First-principles data

Task: estimate the PBEsol result for Ba2ZrSnO6 in No. 123.
Answer: a-axis length 4.166 angstrom, c 8.260 angstrom, density ρ 6.726 g/cc, ⟨d_NN⟩ 2.238 angstrom, distance from tin to the closest atom in its first coordination shell 2.047 angstrom and maximum distance from Sn to its first-shell neighbors 2.083 angstrom

Task: estimate the r2SCAN result for InGaS3 in No. 155.
Answer: a-axis length 6.389 angstrom, c 17.15 angstrom, density ρ 4.613 g/cc and ⟨d_NN⟩ 2.484 angstrom

Task: estimate the PBE result for Pb5SSeTe3 in No. 107.
Answer: a-axis length 4.538 angstrom, c 31.96 angstrom, density ρ 7.720 g/cc and ⟨d_NN⟩ 3.082 angstrom

Task: estimate the PBE result for PbSi4C5 in No. 160 (biaxially strained by -2.4% in the (0001) plane).
Answer: a-axis length 3.140 angstrom, c 40.24 angstrom, density ρ 5.502 g/cc, ⟨d_NN⟩ 1.906 angstrom, distance from carbon to the closest atom in its first coordination shell 1.830 angstrom and maximum distance from C to its first-shell neighbors 1.921 angstrom

Q: What does r2SCAN give for HgCd3S2Se2 in No. 156 (biaxially strained by +2% in the (0001) plane)?
A: The a-axis length is 4.348 angstrom, the c is 13.64 angstrom, the density ρ is 5.651 g/cc, the ⟨d_NN⟩ is 2.608 angstrom, the distance from selenium to the closest atom in its first coordination shell is 2.654 angstrom and the maximum distance from Se to its first-shell neighbors is 2.674 angstrom.

Task: estimate the PBEsol result for RhCo in No. 166.
Answer: a-axis length 2.605 angstrom, c 12.49 angstrom, density ρ 10.99 g/cc and ⟨d_NN⟩ 2.567 angstrom

Task: estimate the r2SCAN result for HfTi6N7 in No. 12 (-1.6% uniaxial strain parallel to [001]).
Answer: a-axis length 13.26 angstrom, b-axis length 3.042 angstrom, c 7.310 angstrom, density ρ 6.834 g/cc, ⟨d_NN⟩ 2.105 angstrom and distance from nitrogen to the closest atom in its first coordination shell 2.069 angstrom

As measured, Nb2O5 (C2/c) has a = 12.73 Å (crystal structure determination, on the paper's own axes). As measured, unstrained Nb2O5 (B, C2/c) has a density of 5.29 g/cm³ (X-ray).
Q: What does PBE give for B-Nb2O5 (+1% uniaxial strain parallel to [010])?
A: The a-axis length is 12.85 angstrom, the b-axis length is 4.991 angstrom, the c is 5.617 angstrom, the density ρ is 5.044 g/cc, the ⟨d_NN⟩ is 1.865 angstrom and the distance from niobium to the closest atom in its first coordination shell is 1.805 angstrom.

Task: estimate the PBE result for a sheet of Ge2SSe.
Answer: a-axis length 3.845 angstrom, b-axis length 8.645 angstrom, ⟨d_NN⟩ 2.472 angstrom, geometric thickness (center to center of the outermost atoms) 2.636 angstrom, distance from selenium to the closest atom in its first coordination shell 2.549 angstrom and maximum distance from Se to its first-shell neighbors 2.627 angstrom

Task: estimate the PBE result for ZnLa2P2Te in No. 187 (biaxially strained by +0.75% in the (0001) plane).
Answer: a-axis length 4.630 angstrom, c 10.97 angstrom, density ρ 4.344 g/cc, ⟨d_NN⟩ 2.645 angstrom, distance from phosphorus to the closest atom in its first coordination shell 2.215 angstrom and maximum distance from P to its first-shell neighbors 2.215 angstrom

Q: What does PBE+D3(BJ) give for V2WMoS8 in No. 187 (biaxially strained by -2% in the (0001) plane)?
A: The a-axis length is 3.082 angstrom, the c is 23.83 angstrom, the density ρ is 5.405 g/cc, the ⟨d_NN⟩ is 2.357 angstrom, the distance from tungsten to the closest atom in its first coordination shell is 2.393 angstrom and the maximum distance from W to its first-shell neighbors is 2.393 angstrom.

Q: What does PBEsol give for PbSi5N8 in No. 166 (biaxially strained by +3% in the (0001) plane)?
A: The a-axis length is 5.821 angstrom, the c is 14.11 angstrom, the density ρ is 5.531 g/cc, the ⟨d_NN⟩ is 1.886 angstrom, the distance from lead to the closest atom in its first coordination shell is 2.160 angstrom and the maximum distance from Pb to its first-shell neighbors is 2.160 angstrom.

As measured, YScO3 (perovskite, Pnma) has a density of 4.931 g/cm³ (from unit-cell volume).
Q: What does PBE give for YScO3 in No. 194?
A: The a-axis length is 3.582 angstrom, the c is 12.39 angstrom, the density ρ is 4.388 g/cc and the ⟨d_NN⟩ is 2.119 angstrom.

Task: estimate the PBE+D3(BJ) result for LiV2O5 in Pmmn.
Answer: a-axis length 3.590 angstrom, b-axis length 11.26 angstrom, c 4.615 angstrom, density ρ 3.362 g/cc and ⟨d_NN⟩ 1.772 angstrom

Task: estimate the PBEsol result for wurtzite SiGe in P63mc (-1.2% uniaxial strain along [11-20]).
Answer: a-axis length 3.897 angstrom, c 6.451 angstrom, density ρ 3.973 g/cc, ⟨d_NN⟩ 2.383 angstrom, distance from silicon to the closest atom in its first coordination shell 2.383 angstrom and maximum distance from Si to its first-shell neighbors 2.408 angstrom

In the lab, unstrained KLiTe (P4/nmm) shows a = 4.839, c = 7.717 Å (diffraction).
Task: estimate the PBEsol result for KLiTe in No. 129 (biaxially strained by +3% in the (001) plane).
Answer: a-axis length 4.921 angstrom, c 7.456 angstrom, density ρ 3.194 g/cc, ⟨d_NN⟩ 3.069 angstrom, distance from lithium to the closest atom in its first coordination shell 2.862 angstrom and maximum distance from Li to its first-shell neighbors 2.862 angstrom

Task: estimate the PBE+D3(BJ) result for HfZrS4 in P-3m1 (+4.5% biaxial strain in the (0001) plane).
Answer: a-axis length 3.779 angstrom, c 11.24 angstrom, density ρ 4.755 g/cc, ⟨d_NN⟩ 2.581 angstrom, distance from zirconium to the closest atom in its first coordination shell 2.588 angstrom and maximum distance from Zr to its first-shell neighbors 2.588 angstrom

Task: estimate the PBEsol result for NaAgTa2O6 in No. 146 (pressure: 2 GPa).
Answer: a-axis length 5.477 angstrom, c 13.65 angstrom, density ρ 8.271 g/cc and ⟨d_NN⟩ 2.057 angstrom

Task: estimate the PBEsol result for BaSrHfTiO6 in No. 216 (pressure: 10 GPa).
Answer: a-axis length 7.945 angstrom, density ρ 7.249 g/cc, ⟨d_NN⟩ 2.118 angstrom, distance from hafnium to the closest atom in its first coordination shell 2.040 angstrom, maximum distance from Hf to its first-shell neighbors 2.040 angstrom and dilatation ΔV/V -4.899 %

Measurements on PtNi3 (Pm-3m) at ambient pressure find a = 3.646 Å (295 K).
Q: What does PBE give for L12 PtNi3 (pressure: 8 GPa)?
A: The a-axis length is 3.612 angstrom, the density ρ is 13.08 g/cc, the ⟨d_NN⟩ is 2.554 angstrom, the distance from nickel to the closest atom in its first coordination shell is 2.554 angstrom, the maximum distance from Ni to its first-shell neighbors is 2.554 angstrom and the dilatation ΔV/V is -3.462 %.

Q: What does PBE+U give for Mn3HgOF6 in P63mc?
A: The a-axis length is 7.522 angstrom and the c is 5.800 angstrom.

Q: What does PBE give for Ni2AlAs in Pmc21 (-3% biaxial strain in the (010) plane)?
A: The a-axis length is 3.487 angstrom, the b-axis length is 5.921 angstrom, the c is 5.159 angstrom, the density ρ is 6.839 g/cc, the ⟨d_NN⟩ is 2.350 angstrom and the distance from aluminum to the closest atom in its first coordination shell is 2.391 angstrom.

Task: estimate the r2SCAN result for YGe3 in Cmcm (-1% biaxial strain in the (001) plane).
Answer: a-axis length 3.984 angstrom, b-axis length 20.89 angstrom, c 3.921 angstrom, density ρ 6.244 g/cc, ⟨d_NN⟩ 2.598 angstrom and distance from germanium to the closest atom in its first coordination shell 2.460 angstrom

Q: What does PBEsol give for CdZnO2 in No. 156 (biaxially strained by +0.75% in the (0001) plane)?
A: The a-axis length is 3.408 angstrom, the c is 16.76 angstrom, the density ρ is 6.200 g/cc, the ⟨d_NN⟩ is 2.036 angstrom, the distance from zinc to the closest atom in its first coordination shell is 1.943 angstrom and the maximum distance from Zn to its first-shell neighbors is 2.042 angstrom.